DFT results

formula  space group  functional  V/N [Å3/atom]  expt.
Ca16Si3Sb2Te7  P1  r2SCAN+rVV10  29.1  -
Cs2ScTiO3N  P2_1/m  r2SCAN+rVV10  18.1  -
LiTaO2  P63/mmc  r²SCAN  9.7  -
AuTaWO6  C222_1  r²SCAN  13.6  -
nickel sulphide (NiS)  Cmcm  r²SCAN  14.1  NiS (R3m): volume 13.96 Å³/atom (diffraction)
Ti2Ir4CuGa  P4/mmm  r²SCAN  14.0  -
KNdTe2  R-3m  r²SCAN  37.8  volume 36.97 Å³/atom (diffraction)
ordered Ta0.5Nb0.5N  P6_3mc  r²SCAN  10.7  -
MnBeZn4In12Sn6Sb24  P1  r2SCAN+rVV10  32.7  -
ZnSnP2  R3m  r2SCAN+rVV10  22.4  -
InSiO3  C2/c  r2SCANh  12.7  -
Zr2TeO7  P21/c  r²SCAN  12.5  -